## Mg7B10O2 [R-3m], spin-orbit: if heavy
linear response in r2SCAN results
λ_e-ph: 0.63

## Zr4Tc [I4/m], spin-orbit: if heavy
linear response in r2SCAN results
λ_e-ph: 0.71

## BaGeSi [I41md], spin-orbit: if heavy
linear response in r2SCAN results
λ_e-ph: 0.58

## strontium disilicide [P63/mmc], spin-orbit: if heavy
linear response in r2SCAN results
λ_e-ph: 0.42

## Ti3NbC2N2 [P4/mmm], spin-orbit: if heavy
linear response in r2SCAN results
λ_e-ph: 0.68

## V2RuSi [Ama2], spin-orbit: if heavy
linear response in r2SCAN results
λ_e-ph: 0.39

## TaNbC2 [R-3m]
linear response in r2SCAN results
λ_e-ph: 0.92

## Ti2MoZn [Fm-3m], spin-orbit: if heavy
linear response in r2SCAN results
λ_e-ph: 0.78

## Mg6B2N [P-6m2], spin-orbit: if heavy
linear response in r2SCAN results
λ_e-ph: 0.57

## Nb4Sn [Cmmm]
linear response in r2SCAN results
λ_e-ph: 1.22

## ScNb3N3 [Pm-3m], spin-orbit: if heavy
linear response in r2SCAN results
λ_e-ph: 0.49

## ScGeTe [P4/nmm]
linear response in r2SCAN results
λ_e-ph: 0.73

## Sc6O5N [C2/m]
linear response in r2SCAN results
λ_e-ph: 0.52

## YB2C2 [P4/mbm], spin-orbit: if heavy
linear response in r2SCAN results
λ_e-ph: 0.49
experimental value: electron–phonon coupling constant 0.4 (polycrystal, by McMillan's formula, McMillan formula with Tc = 1.0 K)

## Ti2NbC3 [P-3m1], spin-orbit: if heavy
linear response in r2SCAN results
λ_e-ph: 0.51

## MgMo2N3 [P63/mmc]
linear response in r2SCAN results
λ_e-ph: 0.61

## Ti2Nb2V3Zn5 [P-6m2]
linear response in PBEsol results
λ_e-ph: 0.46

## Ti3NbN4 [P63/mmc]
linear response in PBEsol results
λ_e-ph: 0.75

## Dy2Ir3Al [R-3m]
linear response in r2SCAN results
λ_e-ph: 0.37

## LaY2Mg [R-3m], spin-orbit: if heavy
linear response in r2SCAN results
λ_e-ph: 0.71

## LiAl3B8 [P6/mmm], spin-orbit: if heavy
linear response in r2SCAN results
λ_e-ph: 0.33

## Dy5AsSe5 [C2/m]
linear response in r2SCAN results
λ_e-ph: 0.27

## ScHf3N4 [Pm-3m]
linear response in r2SCAN results
λ_e-ph: 0.61

## InSbTe [P-3m1]
linear response in r2SCAN results
λ_e-ph: 0.90